{"formula": "15R-zinc sulphide", "case": "biaxially strained by +1.5% in the (0001) plane", "xc": "r2SCAN meta-GGA", "cell volume per atom [Å³ per atom]": 20, "expt.": "unstrained ZnS (15-layer polytype, R3m): volume = 19.85 Å³/atom (diffraction)"}
{"formula": "alpha-bismuth triborate", "xc": "DFT-LDA", "remark": "doubtful: it relaxed to a cell whose proportions differ from the given one's by over 8%", "E_f [eV per atom]": -2.4}
{"formula": "Na2CdThTe4", "sg": "P2/m", "xc": "r2SCAN meta-GGA", "remark": "doubtful", "directionally averaged hole effective mass (harmonic mean) [m_e]": 0.680}
{"formula": "PbSiO3", "sg": "Pm-3m", "case": "-4.5% biaxial strain in the (001) plane", "xc": "DFT (PBEsol)", "remark": "without LO-TO splitting", "highest-frequency Γ mode without LO–TO splitting [1/cm]": 722}
{"formula": "sodium barium platinum oxide (Na2BaPtO4)", "sg": "#119", "xc": "MACE-MPA-0 (machine-learned potential)", "E_f [eV per atom]": -1.6}
{"formula": "zirconium antimonide (Zr2Sb)", "sg": "#129", "xc": "r2SCAN+D3(BJ)+SOC", "mean density of states in a window of roughly ±0.4 eV centred on E_F [states/eV per atom]": 0.619}
{"formula": "L12 Ag3In", "case": "shear strain of +2.25% between the [001] and [110] directions", "xc": "r2SCAN+SOC", "remark": "doubtful", "elastic strain energy [meV atom⁻¹]": 0.214}
{"formula": "Ti3ReNi2", "sg": "P4/mmm", "case": "-1.5% uniaxial strain along [100]", "xc": "HSE06 hybrid DFT", "lowest zone-center optical phonon frequency (negative if imaginary) [1/cm]": 100.1}
{"formula": "Mo2Ru intermetallic", "sg": "#227", "xc": "r2SCAN meta-GGA", "E_f [eV per atom]": 0.4}
{"formula": "Au2SbTe", "sg": "#187", "xc": "r2SCAN meta-GGA", "cell volume per atom [Å³ per atom]": 24}
{"formula": "Ti4PdAg intermetallic", "sg": "#65", "xc": "HISS+SOC", "cell volume per atom [Å³ per atom]": 16}
{"formula": "Y2AgSn intermetallic", "sg": "#225", "xc": "vdW-DF-cx", "bulk modulus B [GPa]": 75}
{"formula": "Sr2SSe", "sg": "#123", "xc": "SCAN", "theoretical VBM–CBM gap [eV]": 2.8}
{"formula": "Nb3Mo4 intermetallic", "sg": "#166", "xc": "HSE06 hybrid DFT", "theoretical VBM–CBM gap [eV]": 0.0}
{"formula": "In4AsP3", "sg": "#221", "case": "+1% [110] uniaxial strain", "xc": "GFN1-xTB (tight binding)", "elastic strain energy [meV atom⁻¹]": 0.348, "stress along the uniaxial loading direction (positive for tension) [GPa]": 0.654}
{"formula": "TaMoIr2", "sg": "I-4m2", "xc": "HSE12s", "theoretical VBM–CBM gap [eV]": 0.0}
{"formula": "cesium potassium cobalt selenide (Cs2KCo3Se6)", "sg": "#12", "xc": "DFT (PBEsol)", "Voigt–Reuss–Hill shear modulus [GPa]": 32.99, "VRH-averaged elastic modulus E [GPa]": 83.37, "highest Γ-point phonon frequency of the simulation cell [1/cm]": 267.9, "formation energy referenced to the R-3m phases of KCoSe2 and CsCoSe2 [meV atom⁻¹]": 6.922, "polycrystalline Poisson's ratio ν (Hill average)": 0.264, "polycrystalline longitudinal sound velocity [km/s]": 4.141}
{"formula": "VCr3B2", "sg": "Fmm2", "case": "+0.8% uniaxial strain along [001]", "xc": "PET-OMat-S (machine-learned potential)", "lowest zone-center optical phonon frequency (negative if imaginary) [1/cm]": -169.8}
{"formula": "WRh intermetallic", "sg": "#51", "xc": "r2SCAN meta-GGA", "cell volume per atom [Å³ per atom]": 15}
{"formula": "Ta4Mo intermetallic", "sg": "#166", "xc": "HISS", "remark": "without LO-TO splitting", "highest-frequency Γ mode without LO–TO splitting [1/cm]": 236}
{"formula": "BiSbSTeSe", "sg": "Cm", "case": "+1% biaxial strain in the (100) plane", "xc": "PET-OMat-S+D3(BJ) (machine-learned potential)", "remark": "without LO-TO splitting", "highest-frequency Γ mode without LO–TO splitting [1/cm]": 229}
{"formula": "Heusler TaNi2Al", "case": "biaxially strained by +1% in the (001) plane", "xc": "r2SCAN meta-GGA", "mean density of states in a window of roughly ±0.2 eV centred on E_F [states/eV per atom]": 0.553, "average v_F [10⁵ m/s]": 3.772, "elastic strain energy [meV atom⁻¹]": 1.306, "mean in-plane normal stress in the tension-positive convention [GPa]": 1.738}
{"formula": "calcium copper boride (CaCu3B)", "sg": "#99", "xc": "DFT (PBEsol)", "C33 [GPa]": 211.4, "C44 [GPa]": 20.91, "polycrystalline Poisson's ratio ν (Hill average)": 0.352, "polycrystalline longitudinal sound velocity [km/s]": 5.199, "v_t (polycrystal) [km/s]": 2.486, "Debye temperature from elastic wave velocities [K]": 348.9}
{"formula": "GeSn2Te2Se", "sg": "#5", "xc": "DFT (PBEsol)", "cell volume per atom [Å³ per atom]": 28}